VTiSi4 (space group F222, no. 22) by PBE -> mean atomic volume 13.4 A^3/atom
MnAs (space group Pnma) by PBEsol -> mean atomic volume 13.6 A^3/atom
Pb4SnSe5 (space group I4/mmm), (100) surface, 8.6 Å film by PBEsol -> surface formation energy 0.35 J m-2
Mg2GeSnN4 (space group Pc, no. 7) by PBEsol -> average bond length from Sn to its 4 closest atoms 2.052 Å
ZrHfCo4Ge4 (space group Cmmm, no. 65) by LAK -> N(E) within ~0.4 eV of EF 0.506 states/eV per atom
zinc-blende CdSe (space group F-43m), (110) surface, 8.6 Å film by SevenNet-0+D3(BJ) (machine-learned potential) -> surface formation energy 0.45 J m-2
B1 AgCl by HSE06@PBE -> calculated largest Eg near the Fermi energy 2.339 eV, calculated electronic gap between occupied and empty levels 2.339 eV; vs experiment: band gap = 3.0 eV
Al2InSb3 (space group P3m1, no. 156), neutral Cu interstitial (Cu_i), calculated in a cell of 24 atoms by mBJ -> calculated largest Eg near the Fermi energy 0.409 eV, calculated electronic gap between occupied and empty levels 0.000 eV